Simulation summary

Calculations on monoclinic SnReSe4 (#10) (at a pressure of 1.5 GPa) with DFT-PBE yield a net moment of 0.00 μB/atom.

With DFT-PBEsol, we obtain for tetragonal La2RuCuSb4 (#115) ((100) in-plane biaxial strain of +1%) a net moment of 0.00 μB/atom.

Calculations on hexagonal CeAuSn (#186) (-1% axial strain in the [0001] direction) with RPBE yield a net moment of 0.33 μB/atom.

With DFT-PBE, we obtain for PtAgRu4 (P4/mmm) a net moment of 0.48 μB/atom.

Calculations on Fe7Co (Immm) (-0.5% biaxial strain in the (001) plane) with DFT-PBEsol yield a net moment of 2.20 μB/atom.

Calculations on cubic MnZn (#221) with WC yield a net moment of 1.39 μB/atom.

Calculations on rhombohedral AuVO2 (#166) (ferromagnetically ordered) with DFT (LDA) yield a net moment of 0.25 μB/atom.

With DFT-r2SCAN, we obtain for Ca2LaRuO6 (R-3) (on the lattice of Sr2LaRuO6) a net moment of 0.30 μB/atom.

Calculations on orthorhombic TiVO4 (#65) ((010) in-plane biaxial strain of +0.5%) with PBEsol+U yield a net moment of 0.17 μB/atom.

Calculations on orthorhombic FeNi2 (#65) with DFT (LDA) yield a net moment of 1.26 μB/atom. As measured, FeNi2 (alloy, Fm-3m) has a saturation moment per atom of 1.444 μB (2 K, SQUID).

With DFT-PBEsol, we obtain for orthorhombic FeGeSi (#46) ([001]–[100] shear strain: +5.4%) a net moment of 0.37 μB/atom.

Calculations on rock-salt ErS with DFT-r2SCAN (remark: not the ground state) yield a net moment of 1.21 μB/atom.

With AM05, we obtain for CoNi4Cu5 (P-6m2) (-3% biaxial strain in the (0001) plane) a net moment of 0.16 μB/atom.

With rSCAN, we obtain for Fe6Co5Ni (Pmmm) a net moment of 2.28 μB/atom.

With DFT (LDA), we obtain for rhombohedral Nb4CrN5 (#166) a net moment of 0.15 μB/atom.

With rev-vdW-DF2, we obtain for monoclinic CrNiAs2Se6 (#5) (at a pressure of 2 GPa) a net moment of 0.20 μB/atom.

Calculations on hexagonal Sc2FeO3S (#187) (ferromagnetically ordered) with MS2 yield a net moment of 0.57 μB/atom.

With rev-vdW-DF2, we obtain for hexagonal CrVSe2Te2 (#187) a net moment of 0.17 μB/atom.

Calculations on hexagonal Fe3C2Ge (#194) with LAK yield a net moment of 0.58 μB/atom.

Calculations on CoPtCu2 (Pmmm) with DFT-PBEsol yield a net moment of 0.51 μB/atom.

Calculations on BiFeO3 (R3c) (at 5 GPa) with WC yield a net moment of 0.00 μB/atom. Experimentally, BiFeO3 (perovskite) has a saturation moment per atom of 0.01 μB (in a saturating field, 5 K, weak ferromagnetism of canted antiferromagnet, epitaxial film, SQUID magnetometry).

Calculations on cubic CuO2 (#227) with PBE+U yield a net moment of 0.34 μB/atom.

Calculations on monoclinic SbFeO2F2 (#15) (at a pressure of 4 GPa) with DFT-r2SCAN yield a net moment of 0.00 μB/atom.

Calculations on tetragonal MoTiTe4 (#123) with DFT-HSE06 yield a net moment of 0.51 μB/atom.